1. cuprite Cu2O, -1.5% [110] uniaxial strain: PBEsol+D3(BJ) theoretical bandgap energy 0.50 eV [expt.: unstrained Cu2O (cuprite, Pn-3m): band gap 2.17 eV]
2. monoclinic Ta4Zr3TiSi4 (C2/m): DFT (r2SCAN) theoretical bandgap energy 0.00 eV
3. PrRuSi (P4/nmm): PBEsol+DMFT (remark: 4f levels left out) theoretical bandgap energy 0.00 eV
4. GaAl2N3 (Imm2): hybrid DFT (HSE06) theoretical bandgap energy 4.51 eV [expt.: GaAl2N3 (alloy, P63mc): band gap 4.87 eV (film, optical transmittance and reflectance)]